| Crystal | Space group | System | experiment | Method | Result |
|---|---|---|---|---|---|
| AlIn2Se3 | P1, No. 1 | atomically thin sheet, 2 monolayers | - | HSE06+D3 | calculated lowest direct bandgap 2.391 eV |
| aluminum monophosphide(001) surface | P42/mnm, No. 136 | 7.8 Å slab | bulk AlP (F-43m): smallest direct gap 3.62 eV (experimental value from Madelung's handbook) | HISS | calculated lowest direct bandgap 3.339 eV |
| CdHg2S2Se(010) surface | Cmc21, No. 36 | 3.6 Å slab | - | N12-SX | calculated lowest direct bandgap 2.028 eV |
| W3Mo2S10 | Cm | - | - | N12 | calculated lowest direct bandgap 1.532 eV |
| BaCuBSe3 | C2/m, No. 12 | - | - | hybrid DFT (HSE06) | calculated lowest direct bandgap 1.527 eV; hole eff. mass (directional harmonic avg.) 0.567 m₀ |
| CaHgO2 | P63/mmc, No. 194 | - | - | hybrid DFT (HSE06) | calculated lowest direct bandgap 4.037 eV |
| MgCdSeTe(010) surface | Cc, No. 9 | 8.8 Å slab | - | DFT (PBEsol) | calculated lowest direct bandgap 1.987 eV |
| Cs2AgAuCl6(100) surface | I4/mmm, No. 139 | 14.4 Å slab | - | DFT (PBEsol) | calculated lowest direct bandgap 0.957 eV |
| LaBS3 | P21/m, No. 11 | - | LaBS3 (Pna21): band gap 2.9 eV (powder, diffuse reflectance) | HISS | calculated lowest direct bandgap 2.677 eV |
| Rb2Se5(010) surface | C2/m, No. 12 | 12.7 Å slab | - | MGGAC | calculated lowest direct bandgap 1.460 eV |
| NaIBr2(11-20) surface | P63/mmc, No. 194 | 9.2 Å slab | - | hybrid DFT (HSE06) | calculated lowest direct bandgap 2.583 eV |
| Ca2AlGeAs | P21/m | (010) surface, 12.7 Å film | - | EV93 | calculated lowest direct bandgap 0.659 eV |